{"compound": "hcp gold", "system": "(0001)-oriented surface, 12.2 Å slab", "method": "PBEsol", "mean density of states in a window of roughly ±0.2 eV centred on EF [states/eV per atom]": 0.324}
{"compound": "GeSi5", "space_group": "#44", "system": "(010)-oriented surface, 11.7 Å layer with hydrogen surface passivation", "method": "HSE06", "EA [eV]": 3.36}
{"compound": "PbSnS2", "space_group": "#38", "system": "(010)-oriented surface, 6.2 Å slab", "method": "PBEsol", "remark": "doubtful", "computed minimum direct band gap [eV]": 1.157}
{"compound": "yellow-phase cesium lead iodide", "system": "(010)-oriented surface, 7.1 Å slab", "method": "r2SCAN", "ionisation energy [eV]": 6.09, "experiment": "CsPbI3 (orthorhombic perovskite, Pnma): ionisation energy 6.25 eV (film, UPS with fitted band onset)"}
{"compound": "MoSi4C5", "space_group": "#156", "system": "point defect As_{C} (site 3 of 5), 1 of 20 replaced", "method": "PBE", "mean density of states in a window of roughly ±0.4 eV centred on EF [states/eV per atom]": 0.189}
{"compound": "Cd6ZnTe7", "space_group": "#8", "method": "MACE-MPA-0 (machine-learned potential)", "modulus of rigidity (Hill average) [GPa]": 12.83, "isotropic Young's modulus in the Voigt–Reuss–Hill (VRH) scheme [GPa]": 34.27, "Hill-averaged Poisson ratio": 0.336}
{"compound": "manganese telluride", "space_group": "#164", "method": "HSE06", "maximum site-projected spin moment [Bohr magnetons]": 4.347, "experiment": "MnTe (NiAs type, P63/mmc): ordered moment 5 μB (for Mn)"}
{"compound": "CuPt-ordered In2PAs", "system": "(11-20)-oriented surface, 8.5 Å slab", "method": "PBEsol", "surface energy γ [J/m^2]": 0.58}